Calculated properties

With HSE06@PBE, we obtain for SiO₂ in #139 a calculated direct band gap of 7.099 eV. As measured, SiO2 (P42/mnm) has an optical gap of 8.75 eV (single crystal, 290 K, optical absorption threshold).

With GW (G0W0 from PBE), we obtain for cubic SrF₂ ((110) in-plane biaxial strain of -1%) a calculated direct band gap of 10.34 eV.